Calculated properties

VTiNb2Se8 (C2/m) | DFT-PBEsol | mean distance from the Se site to its 3 nearest neighbours: 2.530 Å
SnAl2SrO6 (R32) | LAK (remark: doubtful: it includes the strain energy of another functional's geometry) | formation energy: -2.7 eV/atom
MnCd2Te3 (Cm), +3% [010] uniaxial strain | DFT-PBEsol | longest distance from Cd to its first shell of neighbours: 2.810 Å | mean transverse strain: -1.092 %
nitratine (NaNO3) (R-3c), at 8 GPa | DFT-PBEsol | change in volume: -16.45 %
MgGaScO4 (R3m), biaxially strained by +4.5% in the (10-10) plane | DFT-PBE | mean electron effective mass: 0.39 m_e
Y3Sc4N7 (C2/m), -3.6% biaxial strain in the (001) plane | DFT-PBE (remark: doubtful) | energy relative to the unstrained cell: 45.61 meV/atom
BiSbSe3, sheet | DFT-PBEsol (remark: doubtful) | electron affinity: 5.1 eV
B2 RuSc (Pm-3m), biaxially strained by -0.75% in the (001) plane | DFT-PBE (remark: without LO-TO splitting) | highest zone-center phonon frequency: 214 cm-1
ZrHf2Y (Pmm2), +1.2% [001] uniaxial strain | DFT-PBEsol | calculated band gap: 0.0 eV
Au6AsPO8 (P23) | DFT-r2SCAN | density: 10.22 g/cm³ | mean distance to the nearest neighbour: 1.905 Å | lattice constant a: 6.127 Å | mean distance from the Au site to its 4 nearest neighbours: 2.394 Å
ZnSiP2 (P3m1) | r2SCAN+rVV10 | formation energy: -0.2 eV/atom; vs expt.: ZnSiP2 (I-42d): formation enthalpy = -123.9 kJ/mol, or -0.321 eV/atom
GdGa3O6 (Cm) | rSCAN (remark: doubtful: it includes the strain energy of another functional's geometry) | formation energy: -2.4 eV/atom
WCoSi (Amm2), +1.6% uniaxial strain along [010] | DFT-PBE | longest distance from Co to its first shell of neighbours: 2.816 Å | mean transverse strain: -0.362 %
Ge9Si (R3m), biaxially strained by -0.5% in the (0001) plane | DFT-r2SCAN | energy relative to the unstrained cell: 0.683 meV/atom | mean in-plane stress, positive in tension: -0.968 GPa
Cd7HgS6Se2 (Cm) | DFT-PBE | formation energy: -0.6 eV/atom
PtNiGeSi (Pm) | DFT-PBEsol | volume: 14 Å³/atom
CoFeMn2 (Pmm2), -2% [001] uniaxial strain | DFT-PBE (remark: doubtful) | volume: 10 Å³/atom
GeSiC2 (R3m), fixed SnSiC2 cell | DFT-PBEsol (remark: without LO-TO splitting) | highest zone-center phonon frequency: 660 cm-1
Al2PAs (R3m), -1.5% [0001] uniaxial strain | DFT-PBE | static dielectric constant: 11
Si2CGe (P-4m2), biaxially strained by -2% in the (001) plane | DFT-PBE | lattice constant a: 3.388 Å | lattice constant c: 5.233 Å | density: 3.893 g/cm³ | mean distance to the nearest neighbour: 2.062 Å | shortest distance from Si to its first shell of neighbours: 1.969 Å | longest distance from Si to its first shell of neighbours: 1.969 Å
zinc-blende AlAs (F-43m), +1% biaxial strain in the (001) plane | DFT-PBE | volume: 24 Å³/atom; vs expt.: unstrained AlAs (F-43m): volume = 22.67 Å³/atom (diffraction)
rock-salt ZnTe (Fm-3m) | DFT (LDA) | volume: 22 Å³/atom; vs expt.: ZnTe (F-43m): volume = 28.22 Å³/atom (diffraction)
NbP (I41md) | RPBE | shear modulus (Hill average): 104.6 GPa | Young's modulus (Hill average): 262.8 GPa | elastic constant C11: 313.3 GPa | elastic constant C12: 144.1 GPa | elastic constant C13: 117.1 GPa | elastic constant C33: 252.5 GPa; vs expt.: C11 = 350 GPa (tetragonal non-centrosymmetric, single crystal, 77 K, ultrasound pulse-echo), C33 = 280 GPa (tetragonal, 1.8 K, ultrasound pulse-echo with density)
PrCeH4 (R-3m) | DFT-PBE | net magnetic moment: 0.4 μB/atom